Formula & Symmetry & System & Theory & Remark & Result & experiment \\
\hline
orthorhombic molybdenum hemicarbide & - & under biaxial strain of +2% in the (001) plane & r²SCAN & - & density of states within about 0.4 eV of the Fermi level 0.571 states/eV per atom & - \\
Sc5InN6 & Cmmm & -1% biaxial strain in the (100) plane & GGA-PBE & - & mean electron effective mass 0.27 m_e & - \\
ordered Hf0.5Zr0.5Si & #123 & - & GGA-PBE & - & density of states within about 0.2 eV of the Fermi level 0.244 states/eV per atom; mean Fermi velocity 3.850 10⁵ m/s; shear modulus (Hill average) 46.02 GPa; Young's modulus (Hill average) 122.1 GPa; elastic constant C11 178.4 GPa; elastic constant C12 135.8 GPa & - \\
NbW2C3 & P63/mmc & - & GGA-PBEsol & - & volume 12.2 Å³/atom & - \\
KAlRu2O6 & #44 & under biaxial strain of +0.5% in the (001) plane & r²SCAN & - & longest distance from K to its first shell of neighbours 2.562 Å; strain normal to the (001) plane -0.430 % & - \\
CdZn2Sn & #216 & - & GGA-PBEsol & - & lattice constant a 6.819 Å; density 7.582 g/cm³; mean distance to the nearest neighbour 2.953 Å & - \\
TaVO5 & #107 & - & GGA-PBE & - & volume 17.4 Å³/atom & TaVO5 (Pnma): volume 16.19 Å³/atom (diffraction) \\
Pd5CoGeSi2 & #38 & - & BLYP & - & density of states within about 0.2 eV of the Fermi level 0.452 states/eV per atom & - \\
Au4O3S3 & C2 & - & LDA & doubtful: the gap is so narrow that the bands may be inverted & mean electron effective mass 0.52 m_e & - \\
ordered Ge2.5Si0.5N4 & #166 & (11-20) plane strained biaxially by +2.25%, remaining dimensions unchanged & GGA-PBE & doubtful & mean electron effective mass 0.18 m_e & - \\
ordered Hg0.5Zn0.5Te & #160 & under biaxial strain of +2.4% in the (11-20) plane & GGA-PBE & - & strain normal to the (11-20) plane -1.757 % & - \\
GaCrO3 & #161 & - & HSE06 & - & largest spin moment on one atom 2.934 μB & - \\
ordered Hf0.75Ti0.25O2 & #65 & - & SevenNet-0 (machine-learned potential) & - & volume 10.5 Å³/atom & - \\
Cs4NbPtF12 & #164 & - & r²SCAN & - & density of states within about 0.4 eV of the Fermi level 0.341 states/eV per atom & - \\
IrNi3Si8 & #166 & under biaxial strain of -2.4% in the (0001) plane & GFN1-xTB (tight binding) & doubtful: it relaxed to a cell whose proportions differ from the given one's by over 8% & energy relative to the unstrained cell -31.62 meV/atom; mean in-plane stress, positive in tension 5.341 GPa & - \\
zirconium(IV) oxide & #137 & under 7.5 GPa pressure & GGA-PBEsol & - & theoretical smallest direct gap 4.136 eV & ZrO2 (tetragonal, P42/nmc): smallest direct gap 5.87 eV (film, nanostructure, 5 nm layers in Al2O3 nanolaminate, Al2O3 absorption subtracted, optical transmission and reflection) \\
Ba2TiNbO6 & #123 & under biaxial strain of -2% in the (001) plane & LDA & - & density of states within about 0.2 eV of the Fermi level 0.199 states/eV per atom; energy relative to the unstrained cell 14.30 meV/atom; mean in-plane stress, positive in tension -9.385 GPa & - \\
AgCuCr2O4 & C2/m & - & GGA-PBEsol & - & net magnetic moment 0.75 μB/atom & - \\
In2Ga3AlP6 & #8 & - & HSE06@PBE & - & theoretical band gap 1.94 eV & - \\
FeNi6O8 & #166 & - & r²SCAN & - & largest spin moment on one atom 3.620 μB & - \\
LiFe6Ge3Si & #160 & -1.2% strain applied along the [0001] axis & GGA-PBE & - & net magnetic moment 0.85 μB/atom & - \\
NaAgClBr & #160 & under biaxial strain of -1.5% in the (0001) plane & GGA-PBEsol & - & volume 22.5 Å³/atom & - \\
KNaH2Se2 & Pm & - & MACE-MPA-0+D3(BJ) (machine-learned potential) & doubtful: it relaxed to a cell whose proportions differ from the given one's by over 8% & lowest optical phonon at the zone centre (negative if imaginary) 42.35 cm⁻¹ & - \\
tantalum(IV) carbide & #186 & - & GGA-PBEsol & - & density 11.65 g/cm³; mean distance to the nearest neighbour 2.065 Å; lattice constant a 3.399 Å; lattice constant c 10.99 Å; mean distance from the Ta site to its 4 nearest neighbours 2.075 Å & TaC (Fm-3m): density 14.3 g/cm³ (298 K) \\
MgGeNP & P3m1 & - & GGA-PBEsol & - & elastic constant C13 32.41 GPa; elastic constant C33 155.0 GPa; elastic constant C44 20.79 GPa; Poisson's ratio (Hill average) 0.289; longitudinal speed of sound in a polycrystal 6.194 km/s; transverse speed of sound in a polycrystal 3.376 km/s & - \\
dialuminum tritelluride & #146 & - & LDA & - & volume 30.3 Å³/atom & - \\
4H-carborundum & - & -1% strain applied along the [0001] axis & PET-MAD-S 1.6+D3(BJ) (machine-learned potential) & - & volume 10.2 Å³/atom & unstrained SiC (R3m): volume 10.36 Å³/atom (diffraction) \\
NiPtAg2Cu4 & #123 & (001) plane strained biaxially by +2.4%, remaining dimensions unchanged & EAM (force field) & - & energy relative to the unstrained cell 10.66 meV/atom; mean in-plane stress, positive in tension 5.040 GPa & - \\
Hf2TiNbN4 & Pmn21 & -1% biaxial strain in the (001) plane & PET-OMAD-S (machine-learned potential) & - & energy relative to the unstrained cell 3.594 meV/atom; mean in-plane stress, positive in tension -5.487 GPa & - \\
VNb2TaSe8 & Cmmm & - & HSE06 & - & net magnetic moment 0.23 μB/atom & - \\
SiO2 & P6222 & - & TPSS & - & mean electron effective mass 0.54 m_e & SiO2 (amorphous): electron mass 0.5 m_e (film, tunnelling effective mass, thermally grown thin oxide, Fowler-Nordheim tunnelling) \\
RuNiAl2 & Cmmm & +1% uniaxial strain along [100] & r²SCAN & - & density of states within about 0.2 eV of the Fermi level 0.220 states/eV per atom & - \\